Simulation summary

compound  space group  system  functional  remark  net magnetic moment μ [Bohr magnetons per atom]  measured
bismuth ferrite (BiFeO3)  R3c  -  PBEsol  not the ground state  0.64  BiFeO3 (perovskite): saturation moment per atom 0.01 μB (in a saturating field, 5 K, weak ferromagnetism of canted antiferromagnet, epitaxial film, SQUID magnetometry)
iron antimonate (FeSbO4)  I4_1md  -  PBE+U  -  0.00  -
EuSb2Nb2O9  Cmc2_1  -  PBE+U  -  0.50  -
WCo2Cu  P3m1  -  r2SCAN  -  0.81  -
Rb2V2CrO7  P-421m  -  r2SCAN  -  0.33  -
V3ZrSe6Te2  Pm  at the lattice parameters of Hf3ZrSe6Te2  PBE+D3(BJ)  -  0.32  -
Sr2ZrFeO6  Fm-3m  -  AM05  -  0.20  -
V2Se2Te  -  2D slab  PBEsol  -  0.48  -
BiMn2SbO6  R3  -  HSE06  -  0.80  -
RuIrCo2  C2/m  -  PBEsol  -  0.64  -
V3GaO6  R3  -  PW91  -  0.20  -
Mn2CoNi  Pmmm  at 4 GPa  PBEsol  -  0.00  -
FePt  R-3m  -  r2SCAN  -  1.65  FePt (P4/mmm): saturation moment per atom 1.7 μB (magnetization)
Ba2SnVO6  P4/mmm  -  PBE  -  0.10  -
Sc2Co3Ga9  Cmcm  -  PBE  -  0.00  -
K3Fe2ZnF9  P4/mmm  -  r2SCAN  -  0.00  -
Sr2ZrRuO6  I4/m  under biaxial strain of +4.5% in the (001) plane, other dimensions fixed  r2SCAN  -  0.20  -
Ti3Co5B2  P4/mbm  -  PBE  -  0.00  -
PbVO3  Pm-3m  on the lattice of PbSbO3  PBE  -  0.20  -
Co2CuIn  P3m1  -  RPBE  -  0.84  -
NaYCrO4  Pbcm  -  PBE+U  -  0.29  -
Ta2Cr3NbC6  Pmmm  uniaxial [010] strain of +0.75%  PBEsol  -  0.52  -
La3Co3Sb4  I-43d  -  PBE  -  0.37  -
Na2AgCrO3  P-1  -  r2SCAN  -  0.43  -
FeCd13  C2/m  -  PBEsol  -  0.13  -
L10 MnPd  P4/mmm  -  PBE  not the ground state  2.23  -
BaSrCoNiO5  Pmmm  -  PBE+U  doubtful: the run may have ended in a false, metastable or unconverged electronic or spin state  0.55  -
ordered CeCl1.5Br1.5  Pm  ε = -3.6% along [010], all other strain components zero  PBE  -  0.25  -
CaSm  R-3m  -  PBEsol  -  3.32  -
vanadium(III) oxybromide (VOBr)  -  2D slab, biaxial in-plane strain ε = -0.75%  LDA  -  0.67  -
CuVOTe  P4/nmm  -  PBEsol  -  0.53  -
NbReSe2Te2  P3m1  -  vdW-DF-cx  -  0.00  -